compound  symmetry  case  functional  result  experiment
scandium orthoaluminate perovskite  Pnma  -  DFT-PBE  calculated minimum direct band gap 4.77 eV  -
Li2Co3O6  C2/m  -  r2SCAN+U  maximum local magnetic moment 1.03 Bohr magnetons; volume magnetization μ0M 0.00 T; FM stabilisation energy against the most favourable competing order -5 meV per magnetic atom  -
GdZnPO  R-3m  -  DFT-HSE06  calculated energy gap 2.1 eV  -
Fe-Co-Ga compound Fe6CoGa  P4/mmm  -  DFT-r2SCAN  net magnetization 2.2 μB/atom  -
MnFe2S4 (manganese iron sulfide)  R3m  pH: 7  a Pourbaix diagram (r2SCAN+rVV10, with tabulated energies of ions and oxides)  energy above the Pourbaix hull at pH = 7 and E = 1.23 V 4.76 eV atom⁻¹; fraction of non-O, non-H atoms dissolved or released as gas at pH 7 and 1.23 V 57 %; volume of oxygen-bearing solid decomposition products relative to the original volume at 1.23 V and pH 7 0.6  -
GdMo6S8 (gadolinium molybdenum sulfide)  R-3  -  DFT-r2SCAN  modulus of elasticity in shear 48 GPa; Young's modulus 122 GPa  -
Cu2TiGa  Fm-3m  -  PBEsol, Reuss's bound at 300 K  PBEsol Reuss bulk modulus KR at room temperature 144 GPa  -
Ba2OBr2  Ibam  -  r2SCAN+rVV10  density ρ 4.83 g/cc; decomposition energy (negative if stable) -29 meV per atom; atomization energy per atom 4.80 eV atom⁻¹  -
PrCuSb2 (praseodymium copper antimonide)  P4/nmm  -  r2SCAN+rVV10  formation enthalpy -0.8 eV atom⁻¹  -
Na2BiO2Cl  P2/c  -  HSE06+D3  calculated minimum direct band gap 3.20 eV; density ρ 5.02 g/cc; decomposition energy (negative if stable) 62 meV per atom  -
TaIr  Pm-3m  (211) surface  DFT-r2SCAN  WF 4.1 eV  -
Cs3W2Cl9 (cesium tungsten chloride)  P-3m1  -  r2SCAN+U+rVV10  calculated energy gap 3.5 eV  -
Li3Ti4O9 (lithium titanium oxide)  Pm  non-spin-polarized  DFT-r2SCAN  mean atomic volume 10 Å³/atom  -
silver tetrachloroaurate  P21/c  -  rev-vdW-DF2  formation enthalpy -0.5 eV atom⁻¹  -
KHgCl3 (potassium mercury chloride)  Pm-3m  -  HSEsol  calculated minimum direct band gap 2.19 eV; bandgap calculated with spin–orbit coupling (SOC) 0.31 eV; density ρ 4.06 g/cc; decomposition energy (negative if stable) 69 meV per atom  -
Rb2Ni3Te4 (rubidium nickel telluride)  Fmmm  -  DFT-PBE  mean atomic volume 31 Å³/atom  -
indium(II) sulfide  Pnnm  -  the RPA on the volume (on PBEsol's orbitals)  equilibrium volume V0 within the random phase approximation (RPA) 23.45 Å³/atom  volume 23.29 Å³/atom (diffraction)
RbPt4P  P-1  -  DFT-r2SCAN  net magnetization 0.0 μB/atom  -
TiNiAs (titanium nickel arsenide)  P-62m  double counting: fixed, kelvin: 600  PBEsol+DMFT at 600 K with a fixed double counting  DMFT magnetic-ion character of the band-edge states (lesser of the two edge values, 0 if there is no gap or a broad band defines it) 0.0 %  -
KSrBiF6  P3  -  DFT-HSE06  net magnetization 0.0 μB/atom  -
Mg-Pd-Ga compound MgPdGa2  Cmcm  -  DFT-r2SCAN  mean atomic volume 17 Å³/atom  -
MnReBr6 (manganese rhenium bromide)  P-31m  -  r2SCAN+U  density ρ 4.67 g/cc; decomposition energy (negative if stable) -1 meV per atom  -
TlCuTiTe3 (thallium copper titanium telluride)  P21/m  -  DFT-r2SCAN  mean atomic volume 28 Å³/atom  -
GdRuC2 (gadolinium ruthenium carbide)  Cmcm  -  DFT-r2SCAN  net magnetization 1.7 μB/atom  -
fluorite-type BaBr2  Fm-3m  -  r2SCAN+rVV10  net magnetization 0.0 μB/atom  -
WOsGe (tungsten osmium germanide)  F-43m  -  DFT-r2SCAN  net magnetization 0.0 μB/atom  -
KGd2CrS5 (potassium gadolinium chromium sulfide)  Cmcm  -  DFT-PBE  net magnetization 0.0 μB/atom  -
ordered Mg0.5Zn0.5S  I-42d  -  DFT-r2SCAN  mean atomic volume 21 Å³/atom  -
CoV2O6  P42/mnm  -  DFT-r2SCAN  maximum local magnetic moment 0.44 Bohr magnetons; volume magnetization μ0M 0.14 T; absolute DOS spin polarization at EF 100 %; FM stabilisation energy against the most favourable competing order 9 meV per magnetic atom  CoV2O6 (C2/m): ordered moment 4.77 μB (for Co, including a large orbital part, at 4 K, by neutron diffraction, on a powder); CoV2O6 (P-1): saturation moment per atom 0.3222 μB (powder, in a saturating field, 2 K, magnetisation isotherm)
tribarium silicate  I4/mcm  -  DFT-HSE06  calculated energy gap 5.0 eV  -
Eu2H2O  P-3m1  -  DFT-r2SCAN  net magnetization 2.8 μB/atom  -
ZnCrF6 (zinc chromium fluoride)  R-3  -  r2SCAN+U  maximum local magnetic moment 1.65 Bohr magnetons; volume magnetization μ0M 0.24 T; FM stabilisation energy against the most favourable competing order 1 meV per magnetic atom  -